Crystal & Space group & Case & Functional & Remark & Result & observed \\
\hline
monoclinic ordered Hg$_{0.8}$Zn$_{0.2}$Te & Cm, No. 8 & neutral Te vacancy defect (Vac$_{Te}$) (site 2 of 5), 30-atom cell, from the pure elements & PET-OMAD-S (machine-learned potential) & - & energy of formation 1.7 eV & - \\
pyrite-type CuSe$_{2}$(001) surface & - & 12.1 Å film & LDA & - & vacuum work function 5.1 eV & - \\
cubic Cu$_{3}$NiAl$_{4}$ & Im$\bar{3}$m, No. 229 & - & MACE-MPA-0 (machine-learned potential) & - & bulk modulus K 138 GPa & - \\
rhombohedral ordered CdS$_{0.5}$Se$_{0.5}$ & R3m, No. 160 & - & PBEsol & - & unit-cell parameter a 4.203 Å; c-axis lattice parameter 20.63 Å & - \\
rhombohedral InGaAsSb & R3m, No. 160 & Pb-on-In substitution (Pb$_{In}$), 1 in 7 & PBE & doubtful & substitution energy 0.8 eV & - \\
trigonal ordered In$_{0.5}$Ga$_{0.5}$Sb(11$\bar{2}$0) surface & P3m1, No. 156 & 8.9 Å film & PBE & doubtful: it includes the strain energy of another functional's geometry & surface energy γ 0.3 J m⁻² & - \\
MoB4 & Immm & - & PET-OMat-S (machine-learned potential) & - & modulus of rigidity (Hill average) 221.9 GPa; Young's modulus (Voigt–Reuss–Hill average) 513.0 GPa & - \\
MnNiCl2I2 & Cm & sheet, 2 layers & rev-vdW-DF2 & doubtful & vacuum work function 5.2 eV & - \\
Co3NiFe8 & Pm-3m & Ge substituting for Fe, 1 in 16 & PBEsol & - & unit-cell parameter a 5.390 Å; avg. dopant–NN distance (4 neighbors) 2.367 Å; change in average atomic volume 0.250 % & - \\
α-Pt$_{2}$Si & - & neutral antisite Pt on the Si sublattice (Pt$_{Si}$), 24-atom cell & PBEsol & - & mean outward NN displacement Δr around the defect 0.115 Å; max. displacement of host atoms 0.133 Å & - \\
CoNi2 & P-3m1 & - & PBEsol & - & N(E) within ~0.2 eV of E$_{F}$ 1.174 states/eV per atom; ⟨v$_{F}$⟩ 3.118 10⁵ m/s; spin polarization near E$_{F}$ -73.06 %; highest spin magnetic moment among all atomic sites 1.713 μ_B & - \\
trigonal Cu$_{5}$Au$_{4}$Zn$_{3}$ & P321, No. 150 & - & LDA & - & calculated E$_{gap}$ 0.0 eV & - \\
rock-salt LuS & Fm-3m & (110) surface, 11.3 Å film & PBE & - & vacuum work function 3.1 eV & - \\
rhombohedral BiSbSe$_{2}$Te & R3m, No. 160 & 2D form, 1 layer & PBEsol+D3(BJ) & - & average electron effective mass 0.10 m_0 & - \\
BaSrCa2Sn2 & Pmn21 & Y substituting for Ca (site 2 of 2), 1 in 8 & PBE & doubtful & net spin magnetisation per cell 0.000 μ_B; highest spin magnetic moment among all atomic sites 0.000 μ_B & - \\
rock-salt CdTe & Fm$\bar{3}$m, No. 225 & - & PBEsol & - & mean atomic volume 27 A^3/atom & CdTe (F-43m): volume 34.01 Å³/atom (diffraction) \\
trigonal WMoSeTe$_{3}$ & P$\bar{3}$m1, No. 164 & Cl-on-Te substitution (Cl$_{Te}$) (site 2 of 3), 1 in 18 & rev-vdW-DF2 & - & unit-cell parameter a 3.461 Å; c-axis lattice parameter 27.61 Å; avg. dopant–NN distance (3 neighbors) 2.498 Å; change in average atomic volume -1.085 % & - \\
B2 CoAl(110) surface & Pm$\bar{3}$m, No. 221 & 6.0 Å film & PBE & - & surface energy γ 2.2 J m⁻² & - \\
cubic MgO(001) surface & Fm$\bar{3}$m, No. 225 & 4.2 Å film & PBE & - & calculated smallest direct gap 3.313 eV & bulk MgO (Fm-3m): band gap 7.7 eV (approximate) \\
orthorhombic ordered Sn$_{0.5}$Si$_{0.5}$O$_{2}$(010) surface & Cmmm, No. 65 & 15.9 Å film & r²SCAN & - & electron affinity (EA) 5.2 eV & - \\
hcp Pt(11$\bar{2}$0) surface & P6$_{3}$/mmc, No. 194 & 4.1 Å film & MEAM (force field) & - & surface energy γ 2.0 J m⁻² & Pt (Fm-3m): mean surface energy 2.28 J/m² (solid at melting point) \\
monoclinic GeSi$_{2}$C$_{2}$Sn(010) surface & Cm, No. 8 & 5.2 Å film & r²SCAN & - & vacuum work function 5.1 eV & - \\
trigonal Ga$_{3}$AsSb$_{2}$ & P3m1, No. 156 & neutral Cu interstitial (Cu$_{i}$), 24-atom cell & r2SCAN+rVV10 & - & N(E) within ~0.4 eV of E$_{F}$ 0.125 states/eV per atom & - \\
RbAuS & - & (100) thin film, about 10 Å thick, with Hg for the outermost Au & PBEsol & doubtful & distance between the outermost atomic planes 8.685 Å & - \\